Compound, Space group, System, Method, Remark, Result, observed
Cu2GaAlSe4, I-42m, -, HSE, -, energy of formation -0.71 eV/atom, -
Sn2Bi2Te5, P-3m1, -, r2SCAN+rVV10, -, density 7.104 g/cm³; mean distance to the nearest neighbour 3.108 Å; lattice constant a 4.427 Å; lattice constant c 17.81 Å; mean distance from the Bi site to its 6 nearest neighbours 3.169 Å, "a = 4.415, c = 17.635 Å (powder X-ray diffraction)"
CaBi2HfO6, R3, -3.6% biaxial strain in the (0001) plane, HSE, -, theoretical band gap 4.25 eV, -
ZnInGaTe4, I-4, -, BEEF-vdW, -, volume 34.0 Å³/atom, -
PtAl3, P2_1/m, -, GGA-PBEsol, -, volume 15.5 Å³/atom, -
ordered Sr0.25Ca0.75S, Cmmm, -, GGA-PBEsol, -, hole mass (harmonic mean over directions) 0.477 m_e; shear modulus (Hill average) 39.66 GPa; Young's modulus (Hill average) 97.28 GPa; Poisson's ratio (Hill average) 0.227; longitudinal speed of sound in a polycrystal 6.133 km/s, -
AtCl3, Cmc2_1, +1.8% shear strain between [100] and [001], r2SCAN+D3(BJ), -, lowest optical phonon at the zone centre (negative if imaginary) 28.17 cm⁻¹, -
Hf2PtS6, P-3m1, -1% uniaxial strain along [11-20], HSE06+D3, -, "theoretical smallest direct gap 2.273 eV; energy relative to the unstrained cell 1.105 meV/atom; uniaxial stress, positive in tension -1.583 GPa", -
hcp zinc metal, P6_3/mmc, started as Cmcm, HSE, -, density of states within about 0.2 eV of the Fermi level 0.159 states/eV per atom; mean Fermi velocity 16.17 10⁵ m/s; energy relative to the hcp structure 0.00 meV/atom, -
delafossite YCuO2, R-3m, +2% uniaxial strain along [11-20], PET-MAD-S 1.6+D3(BJ) (machine-learned potential), -, volume 15.3 Å³/atom, -
Li2BaSiS4, I-42m, -, r2SCAN+D4, -, volume 21.7 Å³/atom, -
Al2B3As3Sb2, Imm2, -, GGA-PBEsol, -, volume 18.7 Å³/atom, -
ordered In0.375Ga0.625P0.25As0.75, R3m, at 2 GPa, r²SCAN, -, lowest optical phonon at the zone centre (negative if imaginary) 26.75 cm⁻¹, -
CaZn2SiGe, Cmcm, -, HSE, doubtful: the cell and its end members may not have kept one structure, energy of mixing from CaZn2Si2 and CaZn2Ge2 in the I4/mmm structure 1.858 meV/atom, -
ordered HfPtZn0.5Hg0.5, C2/m, "+1.6% biaxial strain in the (001) plane, other dimensions held", r²SCAN, -, theoretical band gap 0.00 eV, -
KGaO2 (potassium metagallate), Pna2_1, -, GGA-PBEsol, -, shear modulus (Hill average) 28.76 GPa; Young's modulus (Hill average) 75.13 GPa; Poisson's ratio (Hill average) 0.306; longitudinal speed of sound in a polycrystal 5.181 km/s; transverse speed of sound in a polycrystal 2.739 km/s, -
IrN2, P21/c, "+1.5% uniaxial strain along [100], other dimensions held", r²SCAN, without LO-TO splitting, top optical phonon 855 cm-1, -
Ti2Mo2C3, C2/m, -, AM05, -, volume 11.1 Å³/atom, -
Sc3As2, R-3m, -, GGA-PBEsol, -, volume 22.0 Å³/atom, Sc3As2 (Pnma): volume = 20.49 Å³/atom (diffraction)
ordered MnCd0.5Hg0.5S1.5Se0.5, Pm, on the lattice of Zn2CdHgS3Se, GGA-PBEsol, -, largest spin moment on one atom 4.153 μB, -
Ag2Cu, P4/mmm, -, r2SCAN+SOC, -, volume 15.3 Å³/atom, -
ordered SnS1.5Te0.5, P-3m1, -, rVV10, -, lowest optical phonon at the zone centre (negative if imaginary) 54.33 cm⁻¹, -
NiZnSi, Pmmm, on the lattice of NiZnGa, r²SCAN, -, mean distance to the nearest neighbour 2.430 Å; mean distance from the Si site to its 10 nearest neighbours 2.652 Å, -
MoPt3, I4/mmm, -, SevenNet-0 (machine-learned potential), -, energy of formation -0.33 eV/atom, -
MgAg2TiSe4, I-4, -, PBEsol+DMFT, -, largest lasting moment of a d shell in the paramagnet 0.045 μB; largest instantaneous moment of a d shell 1.493 μB, -
Ba2SrNa, F-43m, on the lattice of Ba2SrCa, HSE, -, density of states within about 0.2 eV of the Fermi level 1.244 states/eV per atom, -
TiVW2N4, Amm2, -, HSE, -, theoretical band gap 0.00 eV, -
2H-molybdenum(IV) telluride, P6_3/mmc, -, r2SCAN+rVV10+SOC, -, volume 25.7 Å³/atom, volume = 24.96 Å³/atom (diffraction)
Cu3BiS4, P-43m, -, GGA-PBEsol, -, Poisson's ratio (Hill average) 0.404; longitudinal speed of sound in a polycrystal 4.253 km/s; transverse speed of sound in a polycrystal 1.707 km/s; elastic Debye temperature 213.1 K, -
orthorhombic Ag3Sn, -, -, DFT-LDA, -, density of states within about 0.2 eV of the Fermi level 0.250 states/eV per atom, -
CaAg2, Imma, "+3% biaxial strain in the (010) plane, other dimensions held", BEEF-vdW, -, "density of states within about 0.2 eV of the Fermi level 0.389 states/eV per atom; energy relative to the unstrained cell 14.66 meV/atom; mean in-plane stress, positive in tension 3.021 GPa", -
LaFe2Al, R-3m, -, HSE12s, doubtful: the cell isn't fully relaxed, theoretical band gap 0.00 eV, -